Computed values

beryllia (space group F$\bar{4}$3m), at p = 4 GPa | B3PW91 | calculated smallest direct gap: 9.985 eV; vs experiment: BeO (P63mc) at ambient pressure: band gap 10.4 eV
cubic perovskite barium tin oxide | HSE | calculated smallest direct gap: 3.026 eV; vs experiment: smallest direct gap 3.57 eV (cubic perovskite, single crystal, 300 K, STEM-EELS)
Ga2TaAsO8 (space group Cmmm) | EV93 | calculated smallest direct gap: 1.681 eV
GaAl$_4$N$_2$P$_3$ (space group I$\bar{4}$m2), (001) plane strained biaxially by -1.6% | HISS+SOC | calculated smallest direct gap: 0.786 eV | E$_{strain}$: 4.747 meV/atom | average in-plane stress (tensile positive): -3.193 GPa
wurtzite-derived Mg$_2$SbN$_3$ (space group Cmc2$_1$), under uniaxial strain of -0.8% in the [001] direction | r2SCANh | calculated smallest direct gap: 2.639 eV
KIBr$_2$ (space group P6$_3$/mmc) | LDA | calculated smallest direct gap: 1.484 eV
ScBiO$_4$ (space group Cmmm) | vdW-DF3-opt2 (remark: doubtful: the gap is so narrow that the bands may be crossed or inverted) | calculated smallest direct gap: 0.080 eV
Tl$_2$PtF$_6$ (space group Fm$\bar{3}$m) | HSE | calculated smallest direct gap: 4.327 eV
RbTaSCl4 (space group C2), -2% biaxial strain in the (010) plane | r2SCAN50 | calculated smallest direct gap: 6.390 eV
pearl ash (space group P6$_3$/mcm) | DD-PBE0 | calculated smallest direct gap: 8.454 eV
ZnGa2SiN4 (space group I-42m) | PBEsol0 | calculated smallest direct gap: 4.611 eV
Zn$_2$PbO$_4$ (space group Cmmm), with the lattice vectors of Zn$_2$SnO$_4$ | HSE | calculated smallest direct gap: 1.909 eV
Cd$_2$Si$_2$P$_3$As (space group C2) | GW (G0W0@HSE06) | calculated smallest direct gap: 1.990 eV
Ba4BiSb3O10 (space group P1) | LDA | calculated smallest direct gap: 1.934 eV
Na2Li4AsSb (space group Pmm2) | HSE | calculated smallest direct gap: 1.174 eV
Al$_4$PSb$_3$ (space group P$\bar{4}$m2), with the lattice vectors of Ga$_4$PSb$_3$ | HSE12s | calculated smallest direct gap: 1.379 eV